Y2Ge3N4O3 (P-42_1m, tetragonal), (100) slab, 3.9 Å thin film | r²SCAN+D3(BJ) | VBM depth below vacuum 4.87 eV
MnGaAl2 (I4/mmm, tetragonal), (100) slab, 7.5 Å thin film | r2SCAN | work function φ 4.57 eV
MgLa2P2, (100) film, about 12 Å thick (on the ordered crystal's own axes) | LDA | work function φ 3.17 eV
Ni3AlZn2Ga (C2/m, monoclinic) | PBEsol | computed band gap 0.00 eV
Ba2Au5Ge3 (P-4m2, tetragonal), neutral Au vacancy (site 4 of 4), 30 atoms per supercell, pure elements as reference | HSE06 (remark: doubtful: it includes the strain energy of another functional's geometry) | energy of formation 0.72 eV
monoclinic LaNbO4 | HSE12s | computed widest band gap in the vicinity of the Fermi level 5.410 eV | computed energy separation between the highest filled and lowest empty states 5.410 eV; vs measured: band gap = 4.35 eV (monoclinic fergusonite, powder, UV-vis diffuse reflectance)
ZrCo2As2 (P4/nmm), (100) surface, 7.9 Å film | PBEsol | average nearest-neighbor distance 2.353 Å | film thickness measured between the outermost atomic centers 6.851 Å | minimum distance between any two atoms 2.197 Å
CaZnPtGe2 (I-4m2, tetragonal), (100) slab, 4.2 Å thin film | HSE06 | computed band gap 0.00 eV